DFT results

Co2NiCu (space group P2/m) by PBEsol => lattice parameter a 4.247 angstrom, lattice parameter b 2.453 angstrom, lattice constant c 4.306 angstrom, mass density 9.402 g/cc, mean nearest-neighbour distance 2.452 angstrom, conventional unit cell angle β 109.0 °
germanium carbide (GeC), nanosheet, two layers, parallel, C over C by rev-vdW-DF2 => lattice parameter a 3.228 angstrom, mean nearest-neighbour distance 1.864 angstrom, out-of-plane distance between the outermost atoms 4.132 angstrom, center-to-center interlayer distance 4.122 angstrom
CdSO4 (space group Cmcm) by PBE => lattice parameter a 5.394 angstrom, lattice parameter b 8.432 angstrom, lattice constant c 7.314 angstrom, mass density 4.163 g/cc, mean nearest-neighbour distance 1.620 angstrom, average distance between S and its 4 nearest neighbours 1.494 angstrom; vs lab value: CdSO4 (Pmn21): density = 4.7 g/cm³ (288 K)
NbSeTe, nanosheet, two layers, parallel, Se over Te by PBE+D3(BJ) => lattice parameter a 3.527 angstrom, mean nearest-neighbour distance 2.658 angstrom, out-of-plane distance between the outermost atoms 10.58 angstrom, center-to-center interlayer distance 7.061 angstrom
cobalt dioxide (CoO$_{2}$), nanosheet, two layers, turned 180°, O over Co by PBE+D3(BJ) => lattice parameter a 2.806 angstrom, mean nearest-neighbour distance 1.871 angstrom, out-of-plane distance between the outermost atoms 6.347 angstrom, center-to-center interlayer distance 4.471 angstrom
chalcopyrite-type zinc tin antimonide by r²SCAN => lattice parameter a 6.313 angstrom, lattice constant c 12.67 angstrom, mass density 5.623 g/cc, mean nearest-neighbour distance 2.693 angstrom, average distance between Sb and its 4 nearest neighbours 2.740 angstrom; vs lab value: a = 6.273, c = 12.546 Å (chalcopyrite, 298 K), density = 5.752 g/cm³ (chalcopyrite, X-ray)
TaSSe, sheet, two layers, turned 180°, Se over S by PBE+D3(BJ) => lattice parameter a 3.370 angstrom, mean nearest-neighbour distance 2.512 angstrom, out-of-plane distance between the outermost atoms 9.906 angstrom, center-to-center interlayer distance 6.657 angstrom
Pt2SSeTe2 (space group P3m1) by PBE+D3(BJ) => lattice parameter a 3.886 angstrom, lattice constant c 9.684 angstrom, mass density 9.916 g/cc, mean nearest-neighbour distance 2.576 angstrom, average distance between Pt and its 6 nearest neighbours 2.589 angstrom
SnBiSbTe$_{4}$, nanosheet, two layers, turned 180°, Te over Sb by rev-vdW-DF2 => lattice parameter a 4.379 angstrom, mean nearest-neighbour distance 3.096 angstrom, out-of-plane distance between the outermost atoms 25.39 angstrom, center-to-center interlayer distance 14.16 angstrom
cubic LaAlO3 (space group Pm-3m) by r²SCAN => lattice parameter a 3.784 angstrom, mass density 6.556 g/cc, mean nearest-neighbour distance 2.049 angstrom, average distance between La and its 12 nearest neighbours 2.676 angstrom; vs lab value: a = 3.792 Å (cubic, cubic cell); LaAlO3 (perovskite, R-3c): density = 6.532 g/cm³ (from unit-cell volume)
iron(II) iodide (FeI$_{2}$), nanosheet, two layers, parallel, I over I by rev-vdW-DF2 => lattice parameter a 3.955 angstrom, mean nearest-neighbour distance 2.802 angstrom, out-of-plane distance between the outermost atoms 10.60 angstrom, center-to-center interlayer distance 7.349 angstrom
tin disulfide (SnS$_{2}$), nanosheet, two layers, parallel, S over S by PBE+D3(BJ) => lattice parameter a 3.662 angstrom, mean nearest-neighbour distance 2.583 angstrom, out-of-plane distance between the outermost atoms 9.563 angstrom, center-to-center interlayer distance 6.593 angstrom
cubic cesium tin bromide by PBE => lattice parameter a 5.882 angstrom, mass density 4.009 g/cc, mean nearest-neighbour distance 3.185 angstrom, average distance between Cs and its 12 nearest neighbours 4.159 angstrom; vs lab value: a = 5.803 Å (cubic perovskite, 300 K, powder XRD)
tungsten dioxide (WO$_{2}$), nanosheet, two layers, turned 180°, O over W by rev-vdW-DF2 => lattice parameter a 2.831 angstrom, mean nearest-neighbour distance 2.051 angstrom, out-of-plane distance between the outermost atoms 7.537 angstrom, center-to-center interlayer distance 5.059 angstrom
hexagonal HfMoN$_{2}$ (space group P$\bar{6}$m2) by PBE => lattice parameter a 3.005 angstrom, lattice constant c 5.561 angstrom, mass density 11.55 g/cc, mean nearest-neighbour distance 2.203 angstrom, average distance between Mo and its 6 nearest neighbours 2.182 angstrom
NbS2, sheet, two layers, parallel, S over a hollow by PBE+D3(BJ) => lattice parameter a 3.303 angstrom, mean nearest-neighbour distance 2.467 angstrom, out-of-plane distance between the outermost atoms 9.069 angstrom, center-to-center interlayer distance 5.931 angstrom